Computed values

Sn8AgIn (space group C222) / HSE06 / density of electronic states g(E) within roughly 0.2 eV on either side of the Fermi level: 0.431 states/eV per atom
BeO (beryllium monoxide) (space group I4/m), (001)-plane biaxial strain: +3% / HSE06 / calculated direct band gap: 7.894 eV; vs experiment: unstrained BeO (P63mc): band gap = 10.6 eV
CuAg2SbTe4 (space group I-42m), uniaxial [100] strain of +2%, laterally clamped / r²SCAN / lowest Γ-point phonon frequency excluding acoustic modes (imaginary reported as negative): 38.75 cm-1
MnP-type PdGe (space group Pnma) / PBEsol / atomic volume: 15.8 Å³/atom; vs experiment: volume = 15.75 Å³/atom (diffraction)
Co2MnGe (space group Fm-3m), (001)-plane biaxial strain: -4.5% / r²SCAN+rVV10 / density of electronic states g(E) within roughly 0.2 eV on either side of the Fermi level: 0.306 states/eV per atom / average Fermi velocity: 5.356 10⁵ m/s / DOS spin polarization near EF: 83.59 % / maximum spin magnetic moment on a single atom: 3.163 μ_B / strain energy Es: 44.72 meV per atom / avg. in-plane stress (+ = tension): -13.96 GPa; vs experiment: unstrained Co2MnGe (Fm-3m): ordered moment = 3.25 μB (for Mn, XMCD)
HfGe (space group Cmcm) / HSE06 (remark: doubtful) / average Fermi velocity: 4.828 10⁵ m/s
AgCuPtSb (space group F-43m) / r²SCAN (remark: without LO-TO splitting) / maximum zone-center phonon frequency (no LO-TO splitting): 132 cm-1
scheelite-type lead(II) tungstate / PBEsol / E_f: -1.95 eV/atom; vs experiment: formation enthalpy = -1121 kJ/mol, or -1.9369 eV/atom (298 K)
AgGe (space group Cmcm) / r²SCAN (remark: doubtful) / average Fermi velocity: 9.557 10⁵ m/s
Sr2BaS3 (space group P-3m1) / PBEsol / bulk modulus B0: 51 GPa
HfPdAgSn (space group F-43m), on the lattice of HfPdAgAl / MS-PBEl / density of electronic states g(E) within roughly 0.2 eV on either side of the Fermi level: 0.312 states/eV per atom / average Fermi velocity: 7.422 10⁵ m/s
CsHgBrI2 (space group P21/m) / r²SCAN / E_f: -1.17 eV/atom